DFT results

DFT (PBEsol) gives tetragonal RbFe₂As₂ in I4/mmm a length of lattice vector a of 3.693 Å and a c-axis length of 14.52 Å. Experimentally, it has a = 3.872, c = 14.46 Å (tetragonal ThCr2Si2 type, single crystal, 300 K, four-circle X-ray diffraction).

DFT (PBE) predicts that L12 FePd₃ (111) in Pm-3m (d_slab = 9.0 Å) has a magnetic moment of 1.1 μ_B/atom.

DFT (PBE) gives monoclinic AuGaGeTe₂Se₂ in C2 (remark: doubtful: the gap is so narrow that the bands may be inverted) a CBM effective mass of 0.06 m0.

DFT-LDA predicts that Pb(Au) in rhombohedral AuSbTe₂ in R3m (1 out of 7) (remark: doubtful: it includes the strain energy of another functional's geometry) has a ΔE_sub of -0.4 eV.

DFT-LDA predicts that neutral Hᵢ in monoclinic MgC₄H₄O₄ in C2 (simulation box of 26 atoms) has a calculated widest gap in the density of states around E_F of 3.901 eV and a calculated occupied-unoccupied gap of 0.711 eV.

MACE-MPA-0 (machine-learned potential) predicts that rhombohedral ordered HgS₀.₅Te₀.₅ (11-20) in R3m (d_slab = 8.8 Å) has a surface energy γ of 0.1 J m-2.

GFN1-xTB (tight binding) predicts that neutral P(N) in trigonal B₂NP in P3m1 (simulation box of 36 atoms) has a calculated widest gap in the density of states around E_F of 1.072 eV and a calculated occupied-unoccupied gap of 1.072 eV.

HSE06 hybrid DFT gives wurtzite InN (11-20) (d_slab = 7.1 Å) an ionization potential of 5.9 eV.

DFT (PBE) predicts that a slab model of the (11-20) surface of VSe (approximately 7 Å thick) (remark: not the ground state) has a magnetic moment of 1.1 μ_B/atom.

PBE+D3 gives In substituting for Sn (site 1 of 2) in Sn2GeSiO8 in Imm2 (1 in 8) (remark: doubtful: it includes the strain energy of another functional's geometry) a ΔE_sub of 2.2 eV.

DFT (PBEsol) predicts that orthorhombic ordered ZnS₀.₇₅Te₀.₂₅ in Amm2 has a bulk modulus B of 68 GPa.

r2SCAN+D4+SOC predicts that tetragonal SrFI in P4/nmm has a harmonic average of the effective mass of holes over crystal directions of 0.877 m0.

AM05 gives orthorhombic ZrO₂ (010) in Pnma (d_slab = 5.1 Å) a calculated E_gap of 3.6 eV. Experimentally, bulk ZrO2 (phase not stated) has a band gap of 5.6 eV (nominal reported gap).

vdW-DF2 predicts that a 2D slab of ordered Al₀.₇₅Ga₀.₂₅Te₀.₅Se₀.₅ (remark: doubtful) has an electron affinity (EA) of 3.4 eV.

DFT (PBE) predicts that orthorhombic Cd₃SSe₂ in Cmc2₁ has a calculated E_gap of 0.6 eV.

DFT (PBE) gives a neutral O interstitial in HfZrO4 in Pc (24-atom cell) a maximum host-atom displacement of 0.772 Å.

r2SCAN+rVV10 predicts that rhombohedral NiCu₂Al₄ (11-20) in R3m (d_slab = 4.1 Å) has a WF of 4.3 eV.

DFT (PBE) gives orthorhombic TiAlAs in Fdd2 (with +2.4% equibiaxial strain parallel to (001) in the ordered crystal's frame) a DOS near E_F (about ±0.4 eV) of 0.400 states/eV per atom.

r2SCAN meta-GGA predicts that Au(Ni) in Ni2In-type MnNiGe (25% Au doping) has a DOS near E_F (about ±0.4 eV) of 0.487 states/eV per atom, a spin polarization near E_F of -26.25 %, a total spin moment m_s of the cell of 15.54 μB and a largest local spin magnetic moment μ_spin of 3.982 μB.

r2SCAN meta-GGA gives tetragonal Sr₄Sb₄Bi₃P in I4mm an enthalpy of formation of -0.6 eV/atom.

DFT (PBE) gives Se(P) in tetragonal GaP in I-4m2 (doped at 1 in 16, biaxially strained by +2.4% in the (001) plane) a ΔE_sub of 0.7 eV.

DFT (PBEsol) gives orthorhombic Cd₂SiO₄ in Imma an enthalpy of formation of -1.7 eV/atom.

r2SCAN+rVV10 predicts that a 2D slab of monoclinic HfSnS₄ in P2/m (1L) has an ionization potential of 6.9 eV.

r2SCAN meta-GGA gives neutral Sn(Se) (next to 2 Sn and 1 Zr) in a sheet of Sn₂ZrPtS₄Se₄ (simulation box of 36 atoms) a thickness d from the bottommost to the topmost atom of 4.046 Å, an average outward displacement of the defect's nearest neighbors of 0.211 Å and a maximum host-atom displacement of 0.722 Å.

DFT (PBE) predicts that Nb substituting for Mo in ZrMoS4 in P-6m2 (11.1% Nb) has a DOS near E_F (about ±0.4 eV) of 0.213 states/eV per atom.

HSE06@PBE predicts that orthorhombic Ta₂O₅ (110) in Cmmm (d_slab = 11.1 Å) has an electron affinity (EA) of 3.5 eV. In experiments on Ta2O5 (phase not stated), the electron affinity is 3.3 eV.

DFT (PBE) predicts that cubic ordered Sn₀.₅Ge₀.₅ (110) in F-43m (10.8 Å thick hydrogen-passivated film) has an electron affinity (EA) of 3.9 eV.

DFT (PBE) predicts that neutral Cᵢ in fcc Hf (27-atom host supercell, chemical potentials taken from the elemental phases) has a formation energy of -2.0 eV.

HSE06 hybrid DFT predicts that rhombohedral Al₂CTe (11-20) in R3m (d_slab = 5.4 Å) (remark: doubtful: the step to a band edge, which was taken from another method's bands, may not hold here) has a calculated E_gap of 0.8 eV.

DFT (PBE) predicts that orthorhombic TiVO₄ (010) in Cmmm (d_slab = 6.6 Å) has a ⟨d_NN⟩ of 1.849 Å, a geometric slab thickness excluding atomic radii of 5.897 Å and a minimum distance between any two atoms of 1.781 Å.

DFT (PBE) gives the (110) surface of Sc2ZnPb in P4/mmm (9.8 Å film) a DOS near E_F (about ±0.2 eV) of 1.089 states/eV per atom.

DFT (PBEsol) predicts that zinc-blende HgSe in F-43m has an atomic volume of 29 Å^3/atom. When HgSe (F-43m) is measured, the volume is 27.98 Å³/atom (diffraction).